Task: estimate the DFT-r2SCAN result for MgSc2GeO6 (P21/c).
Answer: a-axis length 5.011 Å, b 5.329 Å and c-axis length 8.967 Å

Task: estimate the DFT-PBE result for Mg3Zn2O5 (R-3m).
Answer: a-axis length 3.035 Å and c-axis length 36.99 Å

Q: What does DFT-PBEsol give for inverse spinel cadmium indate (Imma)?
A: The a-axis length is 6.377 Å, the b is 6.576 Å and the c-axis length is 9.236 Å.

Task: estimate the DFT-PBEsol result for PdSeS (P21/c).
Answer: a-axis length 5.670 Å, b 7.682 Å, c-axis length 5.575 Å, ρ 5.947 g/cc, nearest-neighbor distance averaged over all atoms 2.278 Å and β angle of the conventional unit cell 90.63 deg

Task: estimate the DFT-PBE result for WMo2CrN4 (P3m1) (remark: doubtful).
Answer: a-axis length 2.818 Å and c-axis length 11.22 Å

Q: What does DFT-PBEsol give for Ti substituting for Ga (site 3 of 3) in Ga3Al3P2As4 (P3m1) (1 in 9)?
A: The a-axis length is 3.970 Å, the c-axis length is 19.39 Å, the average distance from the impurity site to the 4 nearest atoms is 2.440 Å and the lattice volume change on a per-atom basis is 0.544 %.

Q: What does DFT-PBEsol give for Pt5InP (P4/mmm)?
A: The a-axis length is 3.947 Å and the c-axis length is 6.980 Å.
In experiments on it, a = 3.93, c = 6.95 Å (tetragonal).

Q: What does DFT-r2SCAN give for a S dopant on an As site in In2Ga2P3As (Cmm2) (on 1 of 4 sublattice sites)?
A: The a-axis length is 8.040 Å, the b is 8.152 Å, the c-axis length is 5.759 Å, the average distance from the impurity site to the 4 nearest atoms is 2.549 Å and the lattice volume change on a per-atom basis is 0.264 %.

Task: estimate the DFT-PBE result for TaNb (P4/nmm).
Answer: a-axis length 3.313 Å and c-axis length 13.26 Å

Task: estimate the DFT-PBEsol result for a B dopant on a Zn site (site 2 of 3) in Cd2Zn3S5 (Cm) (on 1 of 9 sublattice sites).
Answer: a-axis length 6.705 Å, b 3.869 Å, c-axis length 16.26 Å, average distance from the impurity site to the 4 nearest atoms 1.995 Å and lattice volume change on a per-atom basis -1.815 %

Q: What does DFT-PBEsol give for a Ni dopant on a Pd site (next to 4 Au and 8 Pd) in MgPd6Au (P4/mmm) (on 1 of 24 sublattice sites)?
A: The a-axis length is 3.900 Å, the c-axis length is 7.826 Å, the average distance from the impurity site to the 12 nearest atoms is 2.742 Å and the lattice volume change on a per-atom basis is -0.733 %.

Task: estimate the DFT (LDA) result for a P dopant on a N site in a sheet of zirconium nitride bromide (ZrNBr) (on 1 of 8 sublattice sites).
Answer: a-axis length 3.545 Å, b 4.258 Å, thickness excluding van der Waals radii 5.914 Å, average distance from the impurity site to the 4 nearest atoms 2.493 Å and relative variation of the area per atom 4.020 %

Task: estimate the DFT (LDA) result for a Pb dopant on a Sn site in Zr4CdSnC2 (P-6m2) (on 1 of 4 sublattice sites).
Answer: a-axis length 3.310 Å, c-axis length 14.71 Å, average distance from the impurity site to the 12 nearest atoms 3.199 Å and lattice volume change on a per-atom basis 0.392 %

Task: estimate the DFT-r2SCAN result for a B dopant on a C site (site 2 of 2) in HfTa2C3 (Immm) (6.67% B doping).
Answer: a-axis length 3.199 Å, b 4.526 Å, c-axis length 9.596 Å, average distance from the impurity site to the 6 nearest atoms 2.277 Å and lattice volume change on a per-atom basis 0.596 %

Q: What does rVV10 give for CdCl2-type cobalt chloride?
A: The a-axis length is 3.562 Å, the c-axis length is 17.05 Å, the ρ is 3.453 g/cc, the nearest-neighbor distance averaged over all atoms is 2.455 Å and the average spacing between neighboring layers is 5.683 Å.
In experiments on it, a = 3.544 Å (CdCl2 type) and the density is 3.36 g/cm³ (hexagonal, 298 K).

Task: estimate the DFT-r2SCAN result for lanthanum metaphosphate (LaP3O9) (C2221).
Answer: a-axis length 8.666 Å, b 11.30 Å and c-axis length 7.403 Å
As measured, it has a = 8.648, b = 11.303, c = 7.397 Å (diffraction, on the paper's own axes).